First-principles data

Formula; Space group; System; Functional; Remark; V/N [A^3/atom]; expt.
C; R-3m; +2.4% biaxial strain in the (0001) plane; LDA; -; 9.3; unstrained C (Fd-3m): volume = 5.67 Å³/atom (323 K, diffraction)
Heusler ZrNi2In; -; -; SCAN; -; 15.2; -
TaMoN2; Imm2, #44; -; PBEsol; -; 10.3; -
InAlN2; R3m, #160; (0001) in-plane biaxial strain of +1.6%; PET-OMAD-S (machine-learned potential); -; 13.2; -
β-MgPd3; -; -; PBE; -; 15.9; -
TaGa3; I4/mmm; -; PBE; -; 16.1; volume = 16.05 Å³/atom (diffraction)
fluorite-type LuH2; Fm-3m; -; LDA; -; 9.9; volume = 10.62 Å³/atom (diffraction)
CaMg2Bi2; P-3m1, #164; -; PBEsol; -; 29.5; volume = 29.57 Å³/atom (173 K, diffraction)
ZnO; F-43m; -; PBE; -; 12.3; ZnO (P63mc): volume = 11.90 Å³/atom (293 K, diffraction)
hawleyite (cadmium(II) sulfide); -; -; LDA; -; 24.1; volume = 24.81 Å³/atom (diffraction)
kotulskite (palladium monotelluride); P63/mmc, #194; (0001) in-plane biaxial strain of -1.5%; MACE-MPA-0 (machine-learned potential); -; 22.2; unstrained PdTe (P63/mmc): volume = 21.17 Å³/atom (diffraction)
MgAg2Al; Fm-3m; -; PET-OMAD-S (machine-learned potential); -; 16.6; -
Ga (elemental gallium); Cmce, #64; -; SevenNet-l3i5 (machine-learned potential); -; 20.4; volume = 19.59 Å³/atom (diffraction)
diamond cubic elemental tin; -; (001) in-plane biaxial strain of +0.5%; PET-OMAD-S (machine-learned potential); -; 34.9; unstrained Sn (Fd-3m): volume = 34.19 Å³/atom (diffraction)
AlBP2; R3m, #160; -; LDA; -; 15.5; -
Li; Im-3m; +1.6% biaxial strain in the (001) plane; MEAM (force field); -; 22.4; unstrained Li (Im-3m): volume = 21.05 Å³/atom (20 K, diffraction)
antifluorite lithium sulphide; -; (110) in-plane biaxial strain of +3%; PBEsol; doubtful; 15.8; unstrained Li2S (Fm-3m): volume = 15.62 Å³/atom (diffraction)
zinc-blende GaAs; F-43m; at 2 GPa; WC; -; 22.6; GaAs (F-43m) at ambient pressure: volume = 22.59 Å³/atom (diffraction)
otavite (cadmium(II) carbonate); R-3c, #167; -; LDA; -; 10.9; volume = 11.39 Å³/atom (diffraction)
HgZnS2; R3m; -; Stillinger-Weber (force field); -; 22.3; -
full-Heusler ScAu2Al; -; -; LDA; -; 16.7; -
Ba3Al3Si2GeH3; R3, #146; -; PBEsol; -; 20.4; -
C15 ZrMo2; -; under 10 GPa pressure; PBEsol; -; 17.0; ZrMo2 (Fd-3m) at ambient pressure: volume = 18.36 Å³/atom (diffraction)
B2 ruthenium monoaluminide; -; (001) in-plane biaxial strain of -3%; r2SCAN; -; 12.8; unstrained RuAl (Pm-3m): volume = 13.39 Å³/atom (diffraction)
TaNbC2; P4/mmm, #123; (1+1) SL; PBEsol; -; 11.0; -
Ba2SrHg3; P-3m1, #164; -; LDA; -; 31.4; -
zinc-blende cadmium(II) telluride; F-43m, #216; under 4.5 GPa pressure; PBE; -; 32.7; CdTe (F-43m) at ambient pressure: volume = 34.01 Å³/atom (diffraction)
AuIn2; Fm-3m; -0.8% biaxial strain in the (001) plane; r2SCAN; -; 23.6; unstrained AuIn2 (Fm-3m): volume = 22.91 Å³/atom (diffraction)
BN (boron nitride); F-43m, #216; (001) in-plane biaxial strain of +1.5%; PET-OMat-S+D3(BJ) (machine-learned potential); -; 6.0; unstrained BN (F-43m): volume = 5.91 Å³/atom (diffraction)
rock-salt HfN; Fm-3m; at 3 GPa; r2SCAN; -; 11.5; HfN (Fm-3m) at ambient pressure: volume = 11.53 Å³/atom (diffraction)
TaNb2; I4/mmm, #139; -; MACE-MPA-0 (machine-learned potential); -; 18.3; -
γ-titanium monoaluminide; -; (001) in-plane biaxial strain of -1.5%; PET-OMAD-S (machine-learned potential); -; 15.5; -